We ran WC on Al2Cd2F2GeO8Si [#5] (-1.6% uniaxial strain along [010]) and found that its theoretical energy gap is 2.61 eV.
We ran HSE on Ag8AuLa10Zn [#139] and found that its theoretical energy gap is 0.00 eV.
When alpha-NbO2 (+1% biaxial strain in the (001) plane) is calculated with rev-vdW-DF2, the elastic strain energy is 2.552 meV/atom and the average in-plane stress (σxx + σyy)/2 (tensile > 0) is 3.375 GPa.
We ran GGA-PBEsol on NbO8TaY2 [#3] (on the lattice of In2TaNbO8) and found that its onset of the high-absorption region (α ≥ 10/μm) is 4.238 eV, its reflectance (589 nm) is 16.39 %, its refractive index at 589 nm is 2.360, its Im(ñ) at 589 nm is 0.000, its refractive index at 193 nm is 2.354 and its Im(ñ) at 193 nm is 1.125.
We ran MACE-MPA-0 (machine-learned potential) on ZrTiTa2Si4Ge4 [Pmm2] and found that its lowest ω_opt(Γ) (< 0 if imaginary) is 89.24 cm^-1.
When GaPtV [#63] is calculated with HSE, the average DOS within approximately ±0.4 eV of the Fermi level is 0.285 states/eV per atom and the largest local spin magnetic moment μ_spin is 2.241 μB.
When BrHgI [#36] is calculated with HSE06+D3, the theoretical energy gap is 3.35 eV. In the lab, BrHgI (alloy, Cmc21) shows a band gap of 2.7 eV (approximate absorption edge from UV-vis diffuse reflectance).
When Hf2ZrS5Se [P3m1] is calculated with N12-SX, the theoretical energy gap is 1.28 eV.